Calculated properties

compound	space group	system	observed	theory	atomic volume [Å^3/atom]
hexagonal diamond Si	-	under an applied pressure of 2 GPa	Si (Fd-3m) at ambient pressure: volume 20.02 Å³/atom (298 K, diffraction)	PET-MAD-S 1.6 (machine-learned potential)	20
C1 N1 Nb1 V1	R3m	-	-	r2SCAN	10
rock-salt PbTe	Fm-3m	-	volume 33.73 Å³/atom (diffraction)	PBEsol	33
silver subfluoride (Ag2F)	P-3m1	-1% uniaxial strain along [1-100]	unstrained Ag2F (P-3m1): volume 14.56 Å³/atom (diffraction)	PBEsol	14
Ag1 Al1 Li2	F-43m	-	volume 16.00 Å³/atom (diffraction)	LDA	15
Al1 C1 Ti1 W1	P63mc	-	-	PBEsol	13
Al3 Co1 Ni1 Pt1	P4mm	-	-	PBE	13
wurtzite SiGe	P63mc	-	-	SevenNet-0 (machine-learned potential)	22